DFT results

Compound; Symmetry; Case; Method; Remark; Result; experimental value
NiCu2; P-3m1; neutral missing Ni atom, calculated in a cell of 27 atoms; DFT (r2SCAN); doubtful; net μ_spin per cell 4.058 Bohr magnetons; -
PtCu6; R-3m; -; MEAM (force field); without LO-TO splitting; maximum zone-center phonon frequency (no LO-TO splitting) 269 cm-1; -
FePtPdNi5; P4/mmm; neutral Fe-on-Pt antisite, 32-atom cell; DFT (r2SCAN); -; "mean density of states in a window of roughly ±0.4 eV centred on EF 0.836 states/eV per atom; spin polarization near the Fermi level -59.73 %; net μ_spin per cell 32.45 Bohr magnetons; maximum spin magnetic moment on a single atom 3.365 Bohr magnetons"; -
Co2GaGe(110) surface; Fm-3m; 4.0-Å-thick slab; DFT (PBEsol); -; E_surf 1.42 J m⁻²; -
CrMo3C2N2(11-20) surface; P3m1; 7.0-Å-thick slab; DFT (PBEsol); -; "mean density of states in a window of roughly ±0.2 eV centred on EF 0.595 states/eV per atom; spin polarization near the Fermi level -0.61 %; maximum spin magnetic moment on a single atom 0.950 Bohr magnetons"; -
thallium(I) orthoborate; P63/m; Ga incorporated on the B sublattice, 1 in every 4 substituted; DFT (PBEsol); -; energy of substitution 2.70 eV; -
Cd5Hg2S6Se; Imm2; -; DFT (r2SCAN); -; "cell parameter a 4.195 angstrom; length of lattice vector b 4.197 angstrom; length of lattice vector c 41.42 angstrom"; -
Hf6ZrN7; C2/m; C incorporated on the N sublattice (site 3 of 4), 1 in every 21 substituted; hybrid DFT (HSE06); -; energy of substitution 0.84 eV; -
CaAu4Al8; I4/mmm; -; MACE-MPA-0 (machine-learned potential); -; incompressibility 98 GPa; -
Ti3IrO(110) surface; Cmcm; 8.6-Å-thick slab; DFT (PBEsol); doubtful: the cells may differ in a second way, such as a distortion that only some of them made, so their differences needn't come from the stated change; work function Φ 3.17 eV; -
red lead; Pbam; Fe incorporated on the Pb sublattice (site 2 of 2), 1 in every 12 substituted; hybrid DFT (HSE06); -; "theoretical largest energy gap near the Fermi level 1.586 eV; theoretical E_LUMO − E_HOMO 1.586 eV; net μ_spin per cell 4 Bohr magnetons; maximum spin magnetic moment on a single atom 3.438 Bohr magnetons"; undoped Pb3O4 (red lead, P42/mbc): band gap = 2.25 eV
Ta2TiPt2Se10; Cm; -; HSE06+D3(BJ); -; mean density of states in a window of roughly ±0.4 eV centred on EF 0.224 states/eV per atom; -
TaCrMo4; P2/m; -; DFT (r2SCAN); -; incompressibility 255 GPa; -
Mg4Rh3Cu; I4/mmm; -; hybrid DFT (HSE06); doubtful: it includes the strain energy of another functional's geometry; heat of formation -0.55 eV/atom; -
V9S8; P1; -; TM; doubtful: the average over energy may be far from the value at the Fermi level itself, and can even change the other way; mean density of states in a window of roughly ±0.4 eV centred on EF 0.603 states/eV per atom; -
Na3GaI4; I4/mmm; Sn incorporated on the Ga sublattice, 1 in every 4 substituted; optB86b-vdW; doubtful: it includes the strain energy of another functional's geometry; energy of substitution 1.34 eV; -
lanthanum scandate(001) surface; P21/m; 19.2-Å-thick slab; r²SCAN+rVV10; -; theoretical E_gap 3.89 eV; bulk LaScO3 (Pnma): band gap = 6.0 eV (onset of optical conductivity)
Rh2CoSe6(110) surface; C2/m; 10.7-Å-thick slab; DFT (PBEsol); -; work function Φ 5.29 eV; -
Pt4NiPd3Ge4; I-42m; -; DFT (r2SCAN); -; heat of formation -0.38 eV/atom; -
Ta3TiMo5; Cm; -; EAM (force field); -; "G_VRH 91.21 GPa; polycrystalline Young's modulus (Hill) 239.8 GPa; maximum zone-centre phonon frequency ω_max of the modelled cell 268.5 cm-1; formation energy referenced to the Fmmm phases of Ti4Mo5 and Ta4Mo5 20.83 meV/atom; Poisson's ratio νH in the Hill approximation 0.315; isotropic aggregate VP 5.307 km s⁻¹"; -
Au8Ag; I4/mmm; -; PET-OMat-S (machine-learned potential); -; "G_VRH 9.98 GPa; polycrystalline Young's modulus (Hill) 29.17 GPa; elastic tensor component C11 145.6 GPa; elastic tensor component C12 114.9 GPa; elastic tensor component C13 124.5 GPa; elastic tensor component C33 135.4 GPa"; -
Rh3Sn4(10-11) surface; R-3m; 7.0-Å-thick slab; hybrid DFT (HSE06); -; mean density of states in a window of roughly ±0.2 eV centred on EF 0.452 states/eV per atom; -
YScAgCu; -; slab model of the (110) surface, about 10 Å thick, with lanthanum in place of the outermost yttrium; DFT (LDA); -; mean density of states in a window of roughly ±0.2 eV centred on EF 0.946 states/eV per atom; -
ZrAuIn; P-62m; -; BEEF-vdW; doubtful: it includes the strain energy of another functional's geometry; heat of formation -0.30 eV/atom; -
FeCoZn(100) surface; I4mm; 11.4-Å-thick slab; DFT (PBEsol); -; "mean density of states in a window of roughly ±0.2 eV centred on EF 0.730 states/eV per atom; spin polarization near the Fermi level -44.55 %; maximum spin magnetic moment on a single atom 2.799 Bohr magnetons"; -
RuAl8(101) surface; I4/mmm; 14.2-Å-thick slab; DFT (LDA); doubtful: it includes the strain energy of another functional's geometry; E_surf 1.26 J m⁻²; -
EuZnSbF; P4/nmm; -; SevenNet-0 (machine-learned potential); -; "G_VRH 15.42 GPa; polycrystalline Young's modulus (Hill) 42.03 GPa; elastic tensor component C11 86.01 GPa; elastic tensor component C12 43.40 GPa; elastic tensor component C13 37.63 GPa; elastic tensor component C33 59.57 GPa"; -
U2AsN2(11-20) surface; P-3m1; 5.7-Å-thick slab; optB86b-vdW+SOC; doubtful: the cells may be in different spin or electronic states, so their differences needn't come from the stated change; magnetic moment 0.39 μB per atom; -
Mn2GeI6; -; neutral missing Mn atom in a sheet, calculated in a cell of 36 atoms; DFT (r2SCAN); not the ground state; "theoretical largest energy gap near the Fermi level 2.409 eV; theoretical E_LUMO − E_HOMO 0.000 eV"; -
Y2BiSbO8(010) surface; Cmmm; 3.6-Å-thick slab; hybrid DFT (HSE06); -; ionization energy 6.89 eV; -
Ta4NbSe4; I4/m; -; DFT (r2SCAN); -; "mean density of states in a window of roughly ±0.4 eV centred on EF 0.482 states/eV per atom; formation energy referenced to the I4/m phases of Nb5Se4 and Ta5Se4 19.96 meV/atom"; -
2H-copper aluminum oxide; -; Te incorporated on the Cu sublattice, 1 in every 8 substituted; MS0; doubtful: it includes the strain energy of another functional's geometry; energy of substitution 0.58 eV; -